{"formula": "C₅H₃BrO₂", "sg": "P2₁/c", "experiment": "volume = 12.53 Å³/atom (173 K, diffraction)", "xc": "r²SCAN+rVV10", "volume [Å³ per atom]": 11.8}
{"formula": "As1 Ga1 Se1 Si1", "sg": "P3m1", "xc": "r²SCAN+rVV10", "volume [Å³ per atom]": 23.8}
{"formula": "Ce2 N2 Pu1 Te2", "sg": "C2/m", "xc": "DFT-r2SCAN", "volume [Å³ per atom]": 24.2}
{"formula": "CuMn5Cl12", "sg": "C2/m", "xc": "r²SCAN+U+rVV10", "volume [Å³ per atom]": 22.5}
{"formula": "CsEu(NH2)3", "sg": "C2/c", "xc": "DFT-r2SCAN", "volume [Å³ per atom]": 13.8}
{"formula": "Ni12Pt2Ge7", "sg": "P-6", "xc": "DFT-r2SCAN", "volume [Å³ per atom]": 12.2}
{"formula": "Ca2IrSn8", "sg": "P4/mmm", "xc": "DFT-r2SCAN", "volume [Å³ per atom]": 25.2}
{"formula": "Er1 H3 O12 S3", "sg": "P2₁/c", "xc": "DFT-r2SCAN", "volume [Å³ per atom]": 11.5}
{"formula": "Ni3 Pd5", "sg": "Cmmm", "xc": "DFT-r2SCAN", "volume [Å³ per atom]": 13.5}
{"formula": "C₁₂H₃₀IKN₆O₆", "sg": "R3̄", "xc": "r²SCAN+rVV10", "volume [Å³ per atom]": 9.2}
{"formula": "Bi2Se2Cl7", "sg": "P4/n", "xc": "r²SCAN+rVV10", "volume [Å³ per atom]": 26.1}
{"formula": "Ag1 Al5 Ti4", "sg": "P4/mmm", "xc": "DFT-r2SCAN", "volume [Å³ per atom]": 16.1}